Computed values

Within DFT (LDA), ScPdAs (F-43m) is found to have a K0 of 130 GPa. Within r2SCAN+SOC, FeSb2 (I4/mcm) is found to have a N(E) within ~0.2 eV of EF of 0.474 states/eV per atom, a maximum local spin moment of 2.803 Bohr magnetons and a largest magnitude of the atomic orbital moment μL of 0.081 Bohr magnetons. Within DFT-HSE06, In2Al2PSb3 (R3m) is found to have a formation energy per atom of -0.28 eV/atom. NiAu3 (P4/mmm) was studied in MACE-MPA-0 (machine-learned potential), where its atomic volume equals 16.3 Å3/atom. Within DFT-HSE06, CuScW2O8 (C2/c) is found to have a formation energy per atom of -2.26 eV/atom. AgTaSe3 (Cmcm) was studied in PET-OMat-S (machine-learned potential), where its lowest zone-center optical phonon frequency (negative if imaginary) equals 20.64 cm⁻¹. Within r2SCAN+SOC, PbZn3TeS3 (Pm) is found to have a direction-averaged hole mass mh (harmonic mean) of 0.696 mₑ. TiIr2Cu (P4/mmm) was studied in WC, where its calculated energy gap equals 0.00 eV. rhenium ditelluride (P-6m2) was studied in TPSS (remark: doubtful: it includes the strain energy of another functional's geometry), where its formation energy per atom equals 0.23 eV/atom. Within DFT-PBEsol, ordered Mg0.75Cd0.25O (Cmmm) is found to have a Voigt–Reuss–Hill shear modulus of 90.57 GPa, a VRH-averaged elastic modulus E of 226.8 GPa, a Poisson's ratio (Hill) of 0.252, a polycrystalline longitudinal sound velocity of 7.410 km s⁻¹ and a polycrystalline transverse sound velocity of 4.266 km s⁻¹. Within PET-MAD-S 1.6 (machine-learned potential), KNa2P (R3m) is found to have an atomic volume of 30.8 Å3/atom. ZrAuAg2 (Pmm2) was studied in optB88-vdW (remark: doubtful: it includes the strain energy of another functional's geometry), where its formation energy per atom equals -0.20 eV/atom. Ti3Nb2AlRu6 (C2/m) was studied in GAM, where its N(E) within ~0.4 eV of EF equals 0.424 states/eV per atom and its mixing enthalpy with respect to P4/mmm TiNbRu2 and P4/mmm TiAlRu2 equals -58.84 meV per atom. Ta5Mo (P-1) was studied in HISS, where its calculated energy gap equals 0.00 eV. Within vdW-DF3-opt2, Ge3Si4C7 (R3m) is found to have an atomic volume of 11.1 Å3/atom. HfAg5 (P4/mmm) was studied in DFT-HSE06, where its formation energy per atom equals 0.07 eV/atom. Al3NP2 (P63mc) (at 5 GPa) was studied in DFT-r2SCAN, where its calculated Eg (direct) equals 0.642 eV. Within DFT-r2SCAN, stannite CCdTS is found to have an atomic volume of 21.2 Å3/atom. TlGaO2Cl2 (C2/c) was studied in SCAN+rVV10, where its mixing enthalpy with respect to Pmmn TlOCl and Pmmn GaOCl equals 16.83 meV per atom. Within r2SCAN+D3(BJ), Al3As2Sb (P3m1) is found to have a direction-averaged hole mass mh (harmonic mean) of 0.256 mₑ. Within DFT-HSE06, ordered CdGeAs0.5PSb0.5 (C2) is found to have a calculated Eg (direct) of 0.835 eV. Within mBEEF, Ba2MgAu (Amm2) is found to have an atomic volume of 39.2 Å3/atom. Within DFT-HSE06, Ag4Sn (I4/m) is found to have an atomic volume of 18.8 Å3/atom. LaY2HfO (P4/mmm) was studied in DFT-PBEsol, where its atomic volume equals 22.6 Å3/atom. NaFe2IO6 (R3) was studied in DFT-PBEsol, where its Voigt–Reuss–Hill shear modulus equals 25.09 GPa, its VRH-averaged elastic modulus E equals 67.56 GPa, its C11 equals 159.3 GPa, its C12 equals 88.67 GPa and its C13 equals 28.30 GPa. Within DFT-r2SCAN, hexagonal close-packed aluminium is found to have an atomic volume of 16.0 Å3/atom. In the lab, Al (Fm-3m) shows a volume of 16.41 Å³/atom (diffraction). Within HISS, InGa3P4 (R3m) (on the lattice of InGa3As4) is found to have a calculated Eg (direct) of 1.587 eV. Within r2SCAN+D3(BJ)-ATM, Y2AuCu (P4/mmm) is found to have a formation energy per atom of -0.59 eV/atom. MoNiGe (P-6m2) was studied in DFT-PBEsol, where its formation energy per atom equals -0.12 eV/atom. ordered CoAlSn0.5Si0.5 (Imma) was studied in DFT-PBEsol, where its N(E) within ~0.4 eV of EF equals 0.450 states/eV per atom, its spin polarization ratio near the Fermi energy equals 9.74 %, its Voigt–Reuss–Hill shear modulus equals 67.51 GPa, its VRH-averaged elastic modulus E equals 171.9 GPa, its maximum local spin moment equals 0.488 Bohr magnetons and its Poisson's ratio (Hill) equals 0.273. 3R-molybdenum(IV) sulfide (uniaxial strain ∥ [1-100]: +2%, transverse dimensions constant) was studied in r2SCAN+D3(BJ) (remark: without LO-TO splitting), where its highest phonon wavenumber at q = 0 (without LO–TO splitting) equals 466 cm⁻¹. In experiments on unstrained MoS2 (P63/mmc), the highest zone-centre phonon is 470 cm⁻¹ (300 K, infrared reflectivity). Within DFT-r2SCAN, BaAlGeF (P4/nmm) is found to have a lattice constant a of 4.228 angstrom, a lattice constant c of 9.887 angstrom, a density ρ of 4.809 g/cc and a mean nearest-neighbour (NN) spacing of 2.620 angstrom.